{"formula": "Pt₂NiCu₃", "sg": "Cm, no. 8", "xc": "LAK", "remark": "doubtful: the average over energy may be far from the value at the Fermi level itself, and can even change the other way", "density of states within about 0.2 eV of the Fermi level [states/eV per atom]": 0.660}
{"formula": "PtInAl", "sg": "F4̄3m, no. 216", "case": "+3.6% biaxial strain in the (001) plane, other dimensions held", "xc": "DFT (LDA)", "remark": "without LO-TO splitting", "highest zone-center phonon [cm⁻¹]": 210}
{"formula": "Pb7SnS4Se4", "sg": "Cmmm", "xc": "DFT-PBE", "remark": "doubtful: it includes the strain energy of another functional's geometry", "formation energy [eV per atom]": -0.51}
{"formula": "LaFeAl₂O₆", "sg": "I4̄2m, no. 121", "xc": "DFT (r2SCAN)", "remark": "not the ground state", "formation energy [eV per atom]": -2.85}
{"formula": "SnGe", "sg": "P63/mmc", "xc": "GFN1-xTB (tight binding)", "remark": "doubtful: it relaxed to a cell whose proportions differ from the given one's by over 8%", "volume [Å³ per atom]": 21.4}
{"formula": "K₅CuSe₃", "sg": "P6̄2m, no. 189", "case": "+1.5% biaxial strain in the (0001) plane, other dimensions held", "xc": "DFT-PBEsol", "mean distance to the nearest neighbour [Å]": 2.879, "shortest distance from Se to its first shell of neighbours [Å]": 2.405, "longest distance from Se to its first shell of neighbours [Å]": 2.405}
{"formula": "Na₂NiO₂", "sg": "Immm, no. 71", "case": "+2% uniaxial strain along [100]", "xc": "DFT (r2SCAN)", "lowest optical phonon at the zone centre (negative if imaginary) [cm⁻¹]": 149.2}
{"formula": "β-Ge₃N₄", "sg": "P6₃/m, no. 176", "case": "-1% biaxial strain in the (0001) plane", "xc": "DFT-PBE", "volume [Å³ per atom]": 12.7}
{"formula": "Li₄AuNiO₅", "sg": "Cmcm, no. 63", "xc": "PBE+U", "magnetic moment [μB per atom]": 0.00}
{"formula": "LaY₃O₆", "sg": "R3, no. 146", "case": "-1.2% biaxial strain in the (0001) plane", "xc": "PET-OMat-S (machine-learned potential)", "volume [Å³ per atom]": 15.3}
{"formula": "Co3Pd", "sg": "P-6m2", "case": "on the lattice of Co3Cu", "xc": "RPBE", "density of states within about 0.2 eV of the Fermi level [states/eV per atom]": 0.927, "mean Fermi velocity [10⁵ m/s]": 3.203, "spin polarisation near the Fermi level [%]": -64.61, "largest spin moment on one atom [μB]": 1.761}
{"formula": "ordered Zr₀.₂₅Ti₀.₇₅O₂", "sg": "P4̄m2, no. 115", "xc": "GFN1-xTB (tight binding)", "computed band gap [eV]": 1.60}
{"formula": "ordered BaHf₀.₅Ti₀.₅O₃", "sg": "Fm3̄m, no. 225", "xc": "SevenNet-l3i5 (machine-learned potential)", "volume [Å³ per atom]": 14.0}
{"formula": "La₂PtSiO₆", "sg": "P4/mmm, no. 123", "xc": "LAK", "remark": "doubtful: it includes the strain energy of another functional's geometry", "formation energy [eV per atom]": -2.58}
{"formula": "ordered PbZr₀.₅Ti₀.₅O₃", "sg": "Pmm2, no. 25", "xc": "SCAN", "remark": "doubtful: it includes the strain energy of another functional's geometry", "formation energy [eV per atom]": -2.69}
{"formula": "marcasite-type RuAs2", "sg": "Pnnm", "case": "+2.4% biaxial strain in the (001) plane", "xc": "DFT-PBE", "energy relative to the unstrained cell [meV/atom]": 22.34, "mean in-plane stress, positive in tension [GPa]": 8.170}
{"formula": "Ti₂Ni₂InP", "sg": "R3m, no. 160", "xc": "PET-OMat-S+D3(BJ) (machine-learned potential)", "elastic constant C44 [GPa]": 74.19}
{"formula": "Heusler Ni₂MnSn", "case": "-1.5% biaxial strain in the (111) plane", "xc": "DFT-PBEsol", "magnetic moment [μB per atom]": 0.99, "experiment": "unstrained Ni2MnSn (Fm-3m): saturation moment per atom 1.012 μB (saturation magnetisation)"}
{"formula": "ordered Ga₀.₅Al₀.₅P₀.₅As₀.₅", "sg": "R3m, no. 160", "xc": "PBEsol+D3", "volume [Å³ per atom]": 21.4}
{"formula": "Cs₂AuAsI₆", "sg": "P4/mmm, no. 123", "xc": "DFT-PBEsol", "density of states within about 0.2 eV of the Fermi level [states/eV per atom]": 0.276}
{"formula": "GeBiGaTe₄", "sg": "P2, no. 3", "xc": "PET-OMAD-S (machine-learned potential)", "lowest optical phonon at the zone centre (negative if imaginary) [cm⁻¹]": 16.05}
{"formula": "TiMoAl₄", "sg": "P2/c, no. 13", "xc": "MACE-MPA-0 (machine-learned potential)", "bulk modulus [GPa]": 149}
{"formula": "FeCoMnNi", "sg": "Pmmm, no. 47", "case": "on the lattice of FeCoPtNi", "xc": "RPBE", "magnetic moment [μB per atom]": 2.16, "experiment": "unstrained FeCoMnNi (fcc, Fm-3m): saturation moment per atom 0.19 μB (as-cast, not at 0 K)"}
{"formula": "MgTiO₃", "sg": "I4/mcm, no. 140", "xc": "PET-OMat-S+D3(BJ) (machine-learned potential)", "volume [Å³ per atom]": 10.4, "experiment": "MgTiO3 (R-3): volume 10.25 Å³/atom (diffraction)"}